Simulation summary

corundum vanadium trioxide, -2% equibiaxial strain in (11-20) by PBEsol => atomic volume 9 Å3/atom [observed: unstrained V2O3 (R-3c): volume = 9.91 Å³/atom (diffraction)]
In3AlGa2Sb6 (P31m) by r2SCAN => atomic volume 32 Å3/atom
Ca₂CuGa (Fm-3m) by PBEsol+D3 => atomic volume 22 Å3/atom
AlVW (P3m1) by MACE-MPA-0 (machine-learned potential) => atomic volume 15 Å3/atom